Simulation summary

RbBrF2 (space group R-3m), Cs substituting for Rb, 12.5% Cs by revM11 -> calculated widest gap near the Fermi level 9.937 eV, calculated gap between filled and empty levels 9.937 eV
Cl₆OSr₄ (space group P6₃mc, hexagonal), point defect V_Cl× (4-fold site), 44-atom supercell by LDA (remark: doubtful: a missing or small moment may come from starting with too little spin, or none) -> calculated widest gap near the Fermi level 3.773 eV, calculated gap between filled and empty levels 0.000 eV
Bi₃SbSe₃ (space group P2₁/m, monoclinic), point defect Ge_Bi (next to 1 Sb and 5 Se), substituted fraction x = 1/12 by HSE06 (remark: doubtful: the cells may differ in a second way, such as a distortion that only some of them made, so their differences needn't come from the stated change) -> calculated widest gap near the Fermi level 0.506 eV, calculated gap between filled and empty levels 0.000 eV
Be₄FeSi (space group F-43m, cubic) by DD-RSH-CAM -> calculated widest gap near the Fermi level 1.111 eV, calculated gap between filled and empty levels 1.111 eV
GeHg₂Te₄ (space group I-4, tetragonal) by HSE06 -> calculated widest gap near the Fermi level 0.876 eV, calculated gap between filled and empty levels 0.876 eV [experiment: band gap 0.4 eV (polycrystal, Goldsmid-Sharp estimate from the measured Seebeck maximum)]
C₂SiTi (space group Pmc2₁, orthorhombic) by HSE06 -> calculated widest gap near the Fermi level 1.395 eV, calculated gap between filled and empty levels 1.395 eV
BaGe3Se4 (space group Pm) by RS-DDH -> calculated widest gap near the Fermi level 0.981 eV, calculated gap between filled and empty levels 0.981 eV
CsLi2Sb (space group Pmmn), neutral Li vacancy, 32-atom cell by HSE06 -> calculated widest gap near the Fermi level 1.325 eV, calculated gap between filled and empty levels 0.000 eV
S₇Se₃Sn₃Zr₂ (space group P1, triclinic), point defect Sb_Zr (next to 6 S), substituted fraction x = 1/4 by rVV10 -> calculated widest gap near the Fermi level 0.242 eV, calculated gap between filled and empty levels 0.000 eV
CaZn3F8 (space group Cm), neutral F vacancy (site 5 of 8), 36-atom cell by HSE06 -> calculated widest gap near the Fermi level 5.887 eV, calculated gap between filled and empty levels 0.000 eV
CdZnTe2 (space group P-4m2), Hg substituting for Zn, 1 in 8 by r2SCAN -> calculated widest gap near the Fermi level 1.210 eV, calculated gap between filled and empty levels 1.210 eV
AlCsH₂ (space group Cmcm, orthorhombic), point defect V_H×, 64-atom supercell by r2SCAN -> calculated widest gap near the Fermi level 1.023 eV, calculated gap between filled and empty levels 1.023 eV
Ge₆SSeTe₄ (space group P3m1, trigonal) by HSE06 -> calculated widest gap near the Fermi level 0.618 eV, calculated gap between filled and empty levels 0.618 eV
zinc-blende CdS, point defect Te_S, substituted fraction x = 1/16 by mBJ -> calculated widest gap near the Fermi level 2.408 eV, calculated gap between filled and empty levels 2.408 eV [experiment: undoped CdS (F-43m): band gap 2.5 eV]
AsB₃P₂ (space group Pmm2, orthorhombic) by HSE06 -> calculated widest gap near the Fermi level 1.816 eV, calculated gap between filled and empty levels 1.816 eV
Al8P6AsSb (space group Amm2) by HSE06 -> calculated widest gap near the Fermi level 1.554 eV, calculated gap between filled and empty levels 1.554 eV
H2InAsO5 (space group P-1) by DD-r2SCANH -> calculated widest gap near the Fermi level 6.318 eV, calculated gap between filled and empty levels 6.318 eV
WMo3S7Te (space group Pm) by HSE06+D3(BJ) -> calculated widest gap near the Fermi level 1.003 eV, calculated gap between filled and empty levels 1.003 eV
CdHg₂S₃ (space group Cm, monoclinic) by HISS+SOC -> calculated widest gap near the Fermi level 1.403 eV, calculated gap between filled and empty levels 1.403 eV
K2CdSn (space group Cmcm) by HSE06 -> calculated widest gap near the Fermi level 0.285 eV, calculated gap between filled and empty levels 0.285 eV
chalcopyrite ZnGeAs2 (space group I-42d) by LDA -> calculated widest gap near the Fermi level 0.267 eV, calculated gap between filled and empty levels 0.267 eV [experiment: band gap 1.15 eV (chalcopyrite, at Γ)]
CdHg4Zn3S8 (space group P3m1) by r2SCAN+D3(BJ) -> calculated widest gap near the Fermi level 0.464 eV, calculated gap between filled and empty levels 0.464 eV
H₆K₂Mn (space group Fm-3m, cubic), point defect Bi_Mn, substituted fraction x = 1/4 by DD-RSH-CAM (remark: doubtful) -> calculated widest gap near the Fermi level 1.760 eV
Cd₇S₆Se (space group P1, triclinic), point defect Hg_Cd (site 4 of 7), substituted fraction x = 1/14 by LDA -> calculated widest gap near the Fermi level 0.557 eV, calculated gap between filled and empty levels 0.557 eV